DFT-r2SCAN predicts that Fe2BaGeSe6 in P2_12_12 has a density of 4.45 g/cm³, an energy above competing phases of 25 meV/atom and a cohesive energy of 3.83 eV/atom. DFT-r2SCAN gives Mn2CoLiS4 in I-42m a density of 3.19 g/cm³, an energy above competing phases of 54 meV/atom, a cohesive energy of 4.02 eV/atom and a states at Fermi level of 0.35 per eV per atom. DFT-r2SCAN gives CoFeGe2 in Pm-3m a volume of 12.2 Å³/atom. r²SCAN+U gives MoBaO3 in P4/mmm a shear modulus of 97 GPa and a Young's modulus of 245 GPa. When MoBaO3 (cubic perovskite, Pm-3m) is measured, the shear modulus is 94 GPa. DFT-r2SCAN predicts that monazite-type calcium selenate in P2_1/c has a shear modulus of 27 GPa and a Young's modulus of 70 GPa. DFT-HSE06 predicts that Ru2OBr2Cl4 in C2/m has a calculated band gap of 1.07 eV. r²SCAN+rVV10 gives Sn5MgN4 in P2/m a volume of 17.4 Å³/atom. r²SCAN+rVV10 predicts that the (210) facet of cobalt disulfide (CoS2) in Pnnm has a work function of 5.24 eV. DFT-r2SCAN predicts that Li6O4 in C2/m has an energy of formation of -1.78 eV/atom. DFT-r2SCAN gives nickel monoboride (NiB) in Cmcm a volume of 7.9 Å³/atom. Measurements on NiB (Cmcm) find a volume of 8.02 Å³/atom (diffraction). r²SCAN with spin-orbit coupling in second variation predicts that FeCoSi in P-62m has an orbital moment of the most magnetic atom in r2SCAN of 0.053 μB. DFT-r2SCAN predicts that TaScON2 in C2/m has a net moment of 0.00 μB/atom.